Calculated properties

Calculations on Co3Fe2 (I4/mmm) with WC yield an electronic DOS in a window of about ±0.2 eV centered on the Fermi energy of 1.047 states/eV per atom and a maximum site-projected spin moment of 2.532 μB.
Calculations on K2ClI (R-3m) with MACE-MPA-0 (machine-learned potential) yield an atomic volume of 38.8 Å^3/atom.
With PBE, we obtain for Fe11Mn2V2Ge5 (R-3m) a lattice parameter a of 4.036 Å and a c-axis lattice parameter of 49.40 Å.
Calculations on Cu2Na2SeTe (P4mm) with PET-OMat-S (machine-learned potential) yield an atomic volume of 21.1 Å^3/atom.
Calculations on Al2In2YN5 (Cm) (-1% uniaxial strain along [010]) with PBE yield a lattice parameter a of 11.41 Å, a b of 3.364 Å, a c-axis lattice parameter of 8.433 Å, a density of 5.265 g/cm^3, a mean nearest-neighbour (NN) spacing of 1.997 Å and a minimum distance from Al to its nearest neighbors of 1.897 Å.
Calculations on Pt2SSe3 (P3m1) (+2.4% uniaxial strain along [11-20], other dimensions held) with PBE (remark: doubtful) yield an electronic DOS in a window of about ±0.2 eV centered on the Fermi energy of 0.212 states/eV per atom.
Calculations on ZnAg6Mg (P4/mmm) with LDA (remark: doubtful: it includes the strain energy of another functional's geometry) yield an enthalpy of formation of -0.09 eV per atom.
Calculations on CaBa3H8 (Pm-3m) with LDA yield a calculated band gap of 0.17 eV.
With PBEsol, we obtain for AgPdMg2 (P4/mmm) a calculated band gap of 0.00 eV.
With r2SCAN, we obtain for Sn2InCu3Ag2 (Pm) (+1% biaxial strain in the (100) plane) a longest Cu–neighbour distance in the first coordination sphere of 2.961 Å and a perpendicular strain ε⊥ along the (100) normal of -0.969 %.
With PBE, we obtain for t-zirconia (at 3 GPa) a calculated minimum vertical band gap of 4.171 eV. In the lab, ZrO2 (tetragonal, P42/nmc) shows a smallest direct gap of 5.87 eV (film, nanostructure, 5 nm layers in Al2O3 nanolaminate, Al2O3 absorption subtracted, optical transmission and reflection).
With PBE, we obtain for PbZrBa2O6 (P4/mmm) (-1% biaxial strain in the (110) plane) a me* of 0.30 m_e.
With PBE, we obtain for TaHf5N6 (Amm2) an enthalpy of formation of -1.61 eV per atom.
Calculations on Ca2SnGeF8 (P4mm) (at 3 GPa) with LDA yield an atomic volume of 12.4 Å^3/atom.
With WC, we obtain for HgSnSeTe (Pmm2) (-3% uniaxial strain along [001]) an electronic DOS in a window of about ±0.2 eV centered on the Fermi energy of 0.213 states/eV per atom and a mean Fermi speed of 6.683 10⁵ m/s.
With r2SCAN, we obtain for NbTaSc2O8 (C2) an energy relative to the P2 ordering with 75% unlike pairs of 43.55 meV per atom.
Calculations on Pb4Sn2C3Ge3 (P3m1) with r2SCAN yield a lattice parameter a of 3.643 Å, a c-axis lattice parameter of 24.77 Å, a density of 7.700 g/cm^3 and a mean nearest-neighbour (NN) spacing of 2.503 Å.
Calculations on Cu2SrSb2 (P-3m1) with optB88-vdW yield an electronic DOS in a window of about ±0.2 eV centered on the Fermi energy of 0.478 states/eV per atom.
Calculations on tungsten phosphide (WP) (P-6m2) with PBEsol yield an enthalpy of formation of -0.48 eV per atom.
With AM05, we obtain for HfGeN2 (P4/mmm) an electronic DOS in a window of about ±0.2 eV centered on the Fermi energy of 0.363 states/eV per atom and a mean Fermi speed of 7.261 10⁵ m/s.
With HSE06@PBE, we obtain for Ga4Hg11P4Cl16 (C2/m) (+2% uniaxial strain along [001]) a calculated minimum vertical band gap of 3.095 eV.
Calculations on zirconium carbosulfide MAX phase (P6_3/mmc) with TPSS yield a calculated band gap of 0.00 eV. In experiments on Zr2CS (P63/mmc), the band gap is 0 eV (211 MAX phase, hexagonal, metallic, no gap).
With SevenNet-l3i5 (machine-learned potential), we obtain for PtCoGe2Si2 (R-3m) a GH of 18.54 GPa, a polycrystalline Young's modulus (Hill) of 52.89 GPa, an elastic tensor component C11 of 150.5 GPa, an elastic tensor component C12 of 110.8 GPa, an elastic tensor component C13 of 103.1 GPa and an elastic tensor component C33 of 139.4 GPa.
With PBE, we obtain for TaTiSiGe (Pmmm) (-2% biaxial strain in the (001) plane) a lattice parameter a of 3.539 Å, a b of 4.571 Å, a c-axis lattice parameter of 7.730 Å, a density of 8.751 g/cm^3, a mean nearest-neighbour (NN) spacing of 2.606 Å and a minimum distance from Ti to its nearest neighbors of 2.589 Å.